Task: estimate the r2SCAN result for SnRbCsClI5 (Imm2, orthorhombic).
Answer: volume 43.6 Å³ per atom

Measurements on AlAg (R-3m) find a volume of 17.18 Å³/atom (diffraction).
Task: estimate the PET-OMat-S (machine-learned potential) result for AlAg (Fd-3m, cubic).
Answer: volume 17.3 Å³ per atom